At the PBE level, ordered TiSi0.625Ge0.375 [#8] (at p = 8 GPa) shows a lattice parameter a of 9.752 Å, a length of lattice vector b of 7.730 Å, a lattice parameter c of 6.508 Å, a density ρ of 5.246 g/cm³, a mean NN distance of 2.494 Å and a shortest bond length from Ti to its first coordination sphere of 2.469 Å.
At the PBEsol level, C1b MnPtSn shows a lattice parameter a of 6.119 Å, a density ρ of 10.69 g/cm³, a mean NN distance of 2.650 Å, a shortest bond length from Pt to its first coordination sphere of 2.650 Å and a longest center-to-vertex distance in the Pt coordination polyhedron of 2.650 Å. When it is measured, a = 6.263 Å (diffraction).
According to PBEsol, YAgOSe [#160] (at p = 12 GPa) has a lattice parameter a of 3.752 Å, a lattice parameter c of 15.81 Å, a density ρ of 7.540 g/cm³, a mean NN distance of 2.387 Å, a shortest bond length from Y to its first coordination sphere of 2.240 Å and a longest center-to-vertex distance in the Y coordination polyhedron of 2.240 Å.
At the PBE level, CoNi3Si8 [#65] (+1% equibiaxial strain in (001)) shows a lattice parameter a of 7.739 Å, a length of lattice vector b of 10.91 Å, a lattice parameter c of 3.794 Å, a density ρ of 4.767 g/cm³, a mean NN distance of 2.336 Å and a shortest bond length from Co to its first coordination sphere of 2.324 Å.
At the PBE+D3(BJ) level, ordered SnS1.25Se0.75 [#156] (-1% equibiaxial strain in (0001)) shows a lattice parameter a of 3.692 Å, a lattice parameter c of 23.84 Å, a density ρ of 5.145 g/cm³, a mean NN distance of 2.624 Å, a shortest bond length from S to its first coordination sphere of 2.588 Å and a longest center-to-vertex distance in the S coordination polyhedron of 2.595 Å.
According to PBE, a sheet of bismuth telluride iodide (BiTeI) has a lattice parameter a of 4.424 Å, a mean NN distance of 3.143 Å, a distance between the outermost atomic planes of 3.774 Å, a shortest bond length from I to its first coordination sphere of 3.286 Å and a longest center-to-vertex distance in the I coordination polyhedron of 3.286 Å.
At the r²SCAN level, AgCu2In [#216] (at p = 6 GPa) shows a lattice parameter a of 6.186 Å, a density ρ of 9.816 g/cm³, a mean NN distance of 2.678 Å and a ⟨d⟩ from the In site to its 8 NNs of 2.678 Å.
At the PBEsol level, α-cuprous aluminum chloride (+0.5% strain applied along the [001] axis) shows a lattice parameter a of 5.387 Å, a lattice parameter c of 9.925 Å, a density ρ of 2.679 g/cm³, a mean NN distance of 2.181 Å, a shortest bond length from Cl to its first coordination sphere of 2.158 Å and a longest center-to-vertex distance in the Cl coordination polyhedron of 2.297 Å. In the lab, unstrained CuAlCl4 (P-42c) shows a = 5.43, c = 10.096 Å (single crystal, single-crystal X-ray diffraction).